Computed values

Within r2SCAN+rVV10, monoclinic MnPS₃ (C2/m) (+2.25% uniaxial strain along [010], other dimensions held) is found to have a largest on-site spin moment of 4.391 μB, an elastic strain energy of 3.306 meV per atom and a uniaxial stress (+ tensile, − compressive) of 2.312 GPa. Experimentally, unstrained MnPS3 (C2/m) has an ordered moment of 4.43 μB (for Mn, by neutron diffraction). monoclinic WMoP₃Sb (Cm) was studied in PET-MAD-S 1.6 (machine-learned potential), where its GH equals 110.8 GPa, its VRH Young's modulus equals 266.5 GPa, its Hill-averaged Poisson ratio equals 0.203, its vL (polycrystal) equals 5.978 km s⁻¹, its polycrystalline transverse sound velocity equals 3.651 km s⁻¹ and its elastic Debye temperature θD equals 471.9 K. Within DFT (PBE), D022 VPt₃ (I4/mmm) (remark: not the ground state) is found to have an atomic volume of 14.9 Å³ per atom. In the lab, VPt3 (I4/mmm) shows a volume of 14.58 Å³/atom (diffraction). hexagonal Hf₄AlN₃ (P6₃/mmc) (+1.5% biaxial strain in the (0001) plane, other dimensions held) was studied in r2SCAN meta-GGA, where its density of states within about 0.4 eV of the Fermi energy equals 0.238 states/eV per atom. monoclinic PtNi₃Ge₂Si₂ (Pm) (-1% biaxial strain in the (001) plane) was studied in PET-OMat-S (machine-learned potential), where its elastic strain energy equals 1.923 meV per atom and its average in-plane stress (σxx + σyy)/2 (tensile > 0) equals -2.245 GPa. Ru5Pt3 (P-6m2) (-2% biaxial strain in the (0001) plane) was studied in DFT (PBEsol), where its density of states within about 0.2 eV of the Fermi energy equals 1.026 states/eV per atom, its elastic strain energy equals 22.97 meV per atom and its average in-plane stress (σxx + σyy)/2 (tensile > 0) equals -14.07 GPa. Within DFT-LDA, tetragonal In₂AlSbAs₂ (I-4m2) is found to have a C44 of 35.28 GPa, a Hill-averaged Poisson ratio of 0.288, an empirically estimated Vickers hardness of 4.228 GPa, a vL (polycrystal) of 4.212 km s⁻¹, a polycrystalline transverse sound velocity of 2.297 km s⁻¹ and an elastic Debye temperature θD of 252.6 K. AlGaNAs (Pc) was studied in PET-MAD-S 1.6 (machine-learned potential), where its GH equals 43.97 GPa, its VRH Young's modulus equals 112.9 GPa, its Hill-averaged Poisson ratio equals 0.284, its vL (polycrystal) equals 5.740 km s⁻¹, its polycrystalline transverse sound velocity equals 3.151 km s⁻¹ and its elastic Debye temperature θD equals 403.6 K.